Simulation summary

PET-OMAD-S (machine-learned potential) gives InGaN<sub>2</sub> [No. 115] (ε<sub>biax</sub> = +1% in the (001) plane) a lowest zone-centre optic mode frequency (negative when imaginary) of 144.2 cm^-1.

PBE predicts that a sheet of CuFeCl4 has a calculated energy gap of 0.00 eV.

PBE+D3(BJ) gives SnSSe [No. 10] (remark: doubtful) a static relative permittivity of 18.3.

rev-vdW-DF2 gives LiFeAs [P4/nmm] (+0.5% uniaxial strain along [001]) a magnetic moment per atom of 0.09 Bohr magnetons per atom.

rVV10 predicts that rocksalt tantalum mononitride has an average band velocity magnitude at E<sub>F</sub> of 9.520 10⁵ m/s.

SevenNet-l3i5 (machine-learned potential) gives WMoAl10 [P312] (-1% biaxial strain in the (10-10) plane) an atomic volume of 15.4 A^3/atom.

revTPSS predicts that manganese(II) telluride [No. 225] (remark: not the ground state) has a magnetic moment per atom of 2.35 Bohr magnetons per atom.

r2SCAN predicts that Cd2HgS3 [P3m1] (+2% biaxial strain in the (0001) plane) has a direction-averaged hole mass m<sub>h</sub> (harmonic mean) of 0.182 mₑ.

RPBE gives Ag3ClBr2 [P-3m1] an atomic volume of 26.1 A^3/atom.

LAK gives In [Fm-3m] an atomic volume of 28.9 A^3/atom. Experiment gives In (I4/mmm) a volume of 26.02 Å³/atom (diffraction).

PBEsol+D3 predicts that a sheet of Bi2InSbTe6 (remark: doubtful: it includes the strain energy of another functional's geometry) has a ΔE<sub>f</sub> of -0.09 eV atom⁻¹.

PBE gives D019 La<sub>3</sub>Al a N(E) within ~0.2 eV of E<sub>F</sub> of 1.216 states/eV per atom.

PBE+D3(BJ) gives PbZnSnS<sub>4</sub> [No. 160] (at the lattice parameters of PbZnGeS<sub>4</sub>) a calculated energy gap of 0.00 eV.

r2SCAN gives hcp Ir [P63/mmc] (+2% biaxial strain in the (0001) plane, other dimensions held) a lowest zone-centre optic mode frequency (negative when imaginary) of 116.5 cm^-1.

revPBE gives Mn<sub>6</sub>InGaC<sub>2</sub> [No. 123] (remark: doubtful: it includes the strain energy of another functional's geometry) a ΔE<sub>f</sub> of -0.06 eV atom⁻¹.

r2SCAN predicts that GaAlNSb [No. 25] has a calculated energy gap of 0.00 eV.

rSCAN gives GaAl [No. 166] (ε<sub>biax</sub> = -1% in the (0001) plane) (remark: doubtful: the k-mesh, or the interpolation on it, may be too coarse) a strain energy E<sub>s</sub> of 1.618 meV/atom and an average in-plane stress (tensile positive) of -1.512 GPa.

revPBE+D3(BJ)-ATM predicts that ScInN<sub>2</sub> [No. 156] ((0001) biaxial strain, ε<sub>∥</sub> = -3%, ε<sub>⊥</sub> = 0) (remark: without LO-TO splitting) has a highest phonon wavenumber at q = 0 (without LO–TO splitting) of 616 cm^-1.

PET-OMat-S (machine-learned potential) gives InGaAs2 [P3m1] an elastic stiffness coefficient c<sub>44</sub> of 24.56 GPa, a ν<sub>H</sub> of 0.257, a Vickers hardness H<sub>V</sub> from an empirical formula of 4.313 GPa, a longitudinal wave velocity of the polycrystalline aggregate of 4.103 km s⁻¹, a shear sound speed (polycrystalline) of 2.347 km s⁻¹ and a Debye characteristic temperature from elastic data of 259.5 K.

PBEsol gives CaCdZnSe<sub>3</sub> [No. 156] a lowest zone-centre optic mode frequency (negative when imaginary) of 18.53 cm^-1.

r2SCAN predicts that Ni<sub>5</sub>MoO<sub>8</sub> [No. 12] has a magnetic moment per atom of 0.14 Bohr magnetons per atom.

PBE gives BaPbTi<sub>2</sub>O<sub>6</sub> [No. 25] a ΔE<sub>f</sub> of -2.73 eV atom⁻¹.

HSE06@PBE gives CdPSe<sub>3</sub> [No. 148] (ε<sub>biax</sub> = +2% in the (0001) plane) a calculated energy gap of 1.82 eV. In experiments on unstrained CdPSe3 (rhombohedral, R-3), the band gap is 2.28 eV.

GFN1-xTB (tight binding) gives W<sub>2</sub>PtS<sub>4</sub>Se<sub>2</sub> [No. 8] (remark: doubtful: it relaxed to a cell whose proportions differ from the given one's by over 8%) an atomic volume of 18.4 A^3/atom.